Computed values

With DFT-PBEsol, we obtain for an ultrathin sheet of CdSnO2 (remark: doubtful) an ionisation energy of 5.15 eV. Calculations on wurtzite magnesium selenide with DFT-PBE yield a formation energy per atom of -1.26 eV/atom. Measurements on MgSe (NaCl type (B1), Fm-3m) find a formation enthalpy of -272 kJ/mol (298 K). With DFT-PBE, we obtain for Ge3SiO8 [Imm2] a formation energy per atom of -1.85 eV/atom. Calculations on monoclinic AgBiO2 [P21/m] with DFT (LDA) yield a volume of 16.7 Å3/atom. Calculations on an ultrathin sheet of Sn3MgO4 (biaxial strain ε∥ = +0.75%) with PBE+D3(BJ) (remark: doubtful) yield an ionisation energy of 4.67 eV. With DFT-PBEsol, we obtain for cubic perovskite BaFeO3 ((001) plane strained biaxially by -0.5%) a magnetic moment per atom of 0.70 Bohr magnetons per atom. In experiments on unstrained BaFeO3 (cubic perovskite, Pm-3m), the saturation moment per atom is 0.7 μB (powder, in a saturating field, magnetisation). Calculations on AuCoSe2 [R3m] with SCAN (remark: doubtful: it includes the strain energy of another functional's geometry) yield a formation energy per atom of 0.07 eV/atom. Calculations on Li2BiNbO6 [R3] with revPBE yield a theoretical min. direct gap of 1.571 eV. Calculations on tetragonal ScInAl2N4 [I-4] ((001) plane strained biaxially by -2%) with DFT (LDA) yield a volume of 12.0 Å3/atom. Calculations on monoclinic HfTiN2 [C2/m] ((001) plane strained biaxially by +2.4%) with DFT-PBE yield a volume of 11.1 Å3/atom. Calculations on rock salt tin(II) sulfide [Fm-3m] ((001) plane strained biaxially by +1%) with DFT-PBEsol (remark: without LO-TO splitting) yield a highest Γ-point phonon frequency of 33 1/cm. With PET-MAD-S 1.6+D3(BJ) (machine-learned potential), we obtain for orthorhombic Al3PAs2 [Imm2] a volume of 21.8 Å3/atom. With DFT-r2SCAN, we obtain for MgCr3Fe2O8 [Cm] a magnetic moment per atom of 0.43 Bohr magnetons per atom. Calculations on Ga3P2Sb [P3m1] (on the lattice of In3P2Sb) with DFT (LDA) (remark: doubtful) yield a C13 of -2.22 GPa, a C33 of 67.49 GPa and a C44 of 27.54 GPa. Calculations on rhombohedral CoCuAl2 [R3m] with PET-OMat-S (machine-learned potential) yield a lowest optical phonon frequency at Γ (imaginary shown as negative) of 101.3 1/cm. Calculations on rhombohedral LuNbC2 [R-3m] with DFT-r2SCAN yield a density of states at the Fermi level of 0.146 states/eV per atom. Calculations on TaNbMo2Al12 [Pmmm] (-1.2% uniaxial strain along [100]) with vdW-DF yield a mean density of states in a window of roughly ±0.4 eV centred on EF of 0.373 states/eV per atom. Calculations on orthorhombic Li2GaAlO4 [C2221] ((001) plane strained biaxially by -2%) with DFT-PBE yield a theoretical band gap Eg of 3.93 eV. Calculations on Ge3Si5 [Amm2] (+4.5% biaxial strain in the (001) plane) with DFT-r2SCAN (remark: doubtful: the gap is so narrow that the bands may be crossed or inverted) yield a theoretical min. direct gap of 0.188 eV. Calculations on a sheet of WMoTe4 (+6% uniaxial strain along a shortest lattice vector) with HSE03 yield an ionisation energy of 5.10 eV. With rev-vdW-DF2, we obtain for an ultrathin sheet of SnGeSeTe (uniaxial Δa/a0 = +1%, with a the shortest lattice vector) a strain-induced change in total energy of 0.349 meV/atom and a uniaxial membrane stress (negative in compression) of 0.486 N/m. With DFT-PBE, we obtain for rhombohedral Al5Sb3Bi2 [R3m] a volume of 31.4 Å3/atom. With PET-OMAD-S (machine-learned potential), we obtain for monoclinic Pb2Hg2SeTe3 [Cm] a G_Hill of 8.02 GPa, a Hill-averaged Young's modulus of 22.32 GPa, a ν_VRH of 0.392, an aggregate compressional wave velocity VP of 2.401 km/s, a transverse acoustic velocity vT in polycrystalline form of 1.012 km/s and a Debye temperature ΘD from the average sound velocity of 105.3 K. Calculations on rhombohedral GaAlB2N4 [R3m] with DFT-PBEsol yield a volume of 8.4 Å3/atom.